Calculated properties

## Ga12PdY4 (Im-3m)
r2SCAN+D3(BJ) results
density of states within about 0.4 eV of the Fermi level: 0.243 states/eV per atom

## AgSb2Te4 (R-3m)
PBEsol+D3(BJ) results
remark: doubtful: it includes the strain energy of another functional's geometry
formation energy: -0.06 eV/atom

## Cl6InNa3 (R-3), neutral Na_i center, 30 atoms per supercell
PBEsol results
net spin moment of the cell: 0.982 μB
largest spin moment on one atom: 0.388 μB

## BeHgS4Zn2 (11-20) (R3m), 7.5 Å thin film
HSE06 results
mean distance to the nearest neighbour: 2.232 Å
distance between the film's outermost nuclei: 6.765 Å
shortest distance between two atoms: 2.015 Å

## TlAsF6 (R-3), (11-20) surface, 11.3 Å film
mTASK results
electron affinity: 2.10 eV

## Mo7Nb2TaW (Cm)
r2SCAN+rVV10 results
remark: doubtful: it includes the strain energy of another functional's geometry
energy of mixing from TaNb2W8 and TaNb2Mo8 in the C2/m structure: -0.680 meV/atom

## Ge6Mn6Zr (P6/mmm), Ga_Ge center (site 2 of 3), 16.7% Ga doping
AM05 results
density of states within about 0.4 eV of the Fermi level: 0.646 states/eV per atom
spin polarisation near the Fermi level: 23.97 %
net spin moment of the cell: 11.38 μB
largest spin moment on one atom: 1.977 μB

## alpha-elemental tin, C_Sn center, site fraction 1/32
r2SCAN results
lattice constant a: 6.467 Å
mean distance from the doped site to its 4 nearest neighbours: 2.296 Å
change in volume per atom: -4.494 %

## Si3Sn (P-4m2), neutral Sn_i center, Si-rich limit, 32-atom supercell
PBEsol results
formation energy: 2.60 eV

## Al2HfPd4Ti (P-6m2)
rev-vdW-DF2 results
remark: doubtful: it includes the strain energy of another functional's geometry
formation energy: -0.76 eV/atom

## KInH (R-3m)
PET-MAD-S 1.6 (machine-learned potential) results
remark: without LO-TO splitting
highest zone-center phonon frequency: 1275 cm-1

## Au2BaGeSn (P4/nmm), neutral Ba_i center, 30 atoms per supercell
PBEsol results
density of states within about 0.4 eV of the Fermi level: 0.391 states/eV per atom

## La2NiO4 (Cmce), P substituting for O (next to 2 Ni), 12.5% P
PBEsol+DMFT results
largest lasting moment of a d shell in the paramagnet: 1.682 μB
largest instantaneous moment of a d shell: 1.806 μB

## Rh2CuAgAl8 (P-1)
r2SCAN results
remark: doubtful
density of states within about 0.4 eV of the Fermi level: 0.254 states/eV per atom

## ScAlO3 perovskite (Pnma)
PBEsol results
lattice constant a: 5.220 Å
lattice constant b: 7.209 Å
lattice constant c: 4.918 Å
experimental value: a = 5.232, b = 7.204, c = 4.937 Å (diffraction, on the paper's own axes)

## Cu2V (101) (I4/mmm), 9.8 Å thin film
HISS results
computed band gap: 0.00 eV